| Compound | Symmetry | Case | Method | Remark | Result | experiment |
|---|---|---|---|---|---|---|
| NbSeTe | P6<sub>3</sub>mc | - | LDA | - | DOS near E<sub>F</sub> (about ±0.2 eV) 1.016 states/eV per atom | - |
| beta-Ga<sub>2</sub>O<sub>3</sub>(100) | - | d<sub>slab</sub> = 17.9 Å | HSE06@PBE | - | computed energy band gap 3.96 eV | bulk Ga2O3 (β, C2/m): optical gap 4.7 eV (single crystal, (100) face, UV transmission) |
| ordered BaI<sub>0.25</sub>Cl<sub>1.75</sub> | Pm | neutral H at an interstitial site, 24 atoms per supercell, pure elements as reference | r2SCAN+D4 | doubtful: it includes the strain energy of another functional's geometry | defect formation enthalpy ΔH<sub>f</sub> 2.37 eV | - |
| ThCo<sub>2</sub>Si<sub>2</sub> | I4/mmm | - | GGA-PBEsol | - | DOS near E<sub>F</sub> (about ±0.2 eV) 0.748 states/eV per atom; spin polarization around the Fermi energy 31.90 %; Hill-averaged shear modulus G<sub>H</sub> 83.30 GPa; aggregate Young's modulus Y (VRH) 213.7 GPa; elastic stiffness coefficient c<sub>11</sub> 260.6 GPa; elastic stiffness coefficient c<sub>12</sub> 90.15 GPa | - |
| Ga2TeSe | P-3m1 | sheet, 1 layer | PBEsol+D3 | - | cleavage energy 0.33 J/m² | - |
| BN | P-6m2 | sheet, 1 layer | LDA | - | ionization potential 6.08 eV | - |
| α-PbO2-type GeO<sub>2</sub>(100) | - | d<sub>slab</sub> = 8.7 Å | GGA-PBEsol | - | mean nearest-neighbor separation 1.845 angstrom; vertical distance between the film's topmost and bottommost nuclei 8.545 angstrom; minimum distance between any two atoms 1.786 angstrom | - |
| bcc Cr(001) | - | d<sub>slab</sub> = 7.0 Å | vdW-DF2 | doubtful: it includes the strain energy of another functional's geometry | surface energy per unit area 2.49 J/m² | Cr (bcc, Im-3m): mean surface energy 2.2 J/m² |
| Ta<sub>2</sub>V(001) | Fmmm | d<sub>slab</sub> = 6.6 Å | GGA-PBEsol | - | DOS near E<sub>F</sub> (about ±0.2 eV) 1.299 states/eV per atom | - |
| CuSe<sub>2</sub>(100) | Pnnm | d<sub>slab</sub> = 10.0 Å | GGA-PBEsol | - | mean nearest-neighbor separation 2.385 angstrom; vertical distance between the film's topmost and bottommost nuclei 9.306 angstrom; minimum distance between any two atoms 2.354 angstrom | - |
| ordered Rb<sub>2</sub>S<sub>0.5</sub>Te<sub>0.5</sub> | R-3m | neutral S vacancy, 24 atoms per supercell, pure elements as reference | SCAN | doubtful: it includes the strain energy of another functional's geometry | defect formation enthalpy ΔH<sub>f</sub> 4.13 eV | - |
| CaZn2P2 | P-3m1 | (11-20) surface, 6.0 Å film | WC | - | E<sub>vac</sub> − E<sub>CBM</sub> 3.48 eV | - |
| CrVP<sub>2</sub>(010) | Imm2 | d<sub>slab</sub> = 9.4 Å | LDA | doubtful | workfunction 4.97 eV | - |
| BiSbSe2Te | R3m | sheet, 1 layer | PET-OMAD-S (machine-learned potential) | doubtful: it includes the strain energy of another functional's geometry | E<sub>form</sub> -0.22 eV/atom | - |
| Ga4AlPAs4 | Cm | - | HSE06@PBE | - | computed widest gap in the density of states around E<sub>F</sub> 1.279 eV; computed energy separation between the highest filled and lowest empty states 1.279 eV | - |
| DyNiSb | F-43m | - | MACE-MPA-0 (machine-learned potential) | - | volume per atom 21.5 Å3/atom | volume 20.92 Å³/atom (diffraction) |
| WRuO<sub>4</sub>(100) | Cmmm | d<sub>slab</sub> = 13.6 Å | PW91 | - | DOS near E<sub>F</sub> (about ±0.2 eV) 0.630 states/eV per atom | - |
| VSeO<sub>4</sub> | P2<sub>1</sub>/c | Cl substituting for O (next to 1 Se and 1 V), 3.12% Cl doping | GGA-PBEsol | - | net spin magnetization integrated over the cell 9 μB; maximum spin magnetic moment on a single atom 0.764 μB | - |
| ordered Mg<sub>0.5</sub>Zn<sub>0.5</sub>O(11-20) | P3m1 | d<sub>slab</sub> = 4.9 Å | GGA-PBEsol | - | surface energy per unit area 1.27 J/m² | - |
| Ti | P6/mmm | - | GGA-PBE | - | volume per atom 17.1 Å3/atom | Ti (P63/mmc): volume 17.66 Å³/atom (diffraction) |
| cubic K<sub>2</sub>SiF<sub>6</sub> | Fm-3m | - | GGA-PBE | - | computed smallest direct gap 7.427 eV | optical gap 9.6 eV (powder, 7.3 K, exciton peak in synchrotron VUV luminescence excitation spectrum) |
| FePd | P6<sub>3</sub>/mmc | - | r2SCAN+rVV10 | - | DOS near E<sub>F</sub> (about ±0.2 eV) 0.920 states/eV per atom; mean carrier speed at the Fermi energy 3.615 10⁵ m/s; spin polarization around the Fermi energy -72.51 %; maximum spin magnetic moment on a single atom 3.097 μB | FePd (CuAuI type, P4/mmm): ordered moment 2.85 μB (for Fe) |
| Fe3NiB2 | Fmm2 | (110) surface, 5.3 Å film | LDA | - | surface energy per unit area 3.21 J/m² | - |
| NbSiAs | - | (100) thin film, roughly 10 Å in thickness, outermost As sites occupied by Ge | GGA-PBE | - | computed energy band gap 0.00 eV | - |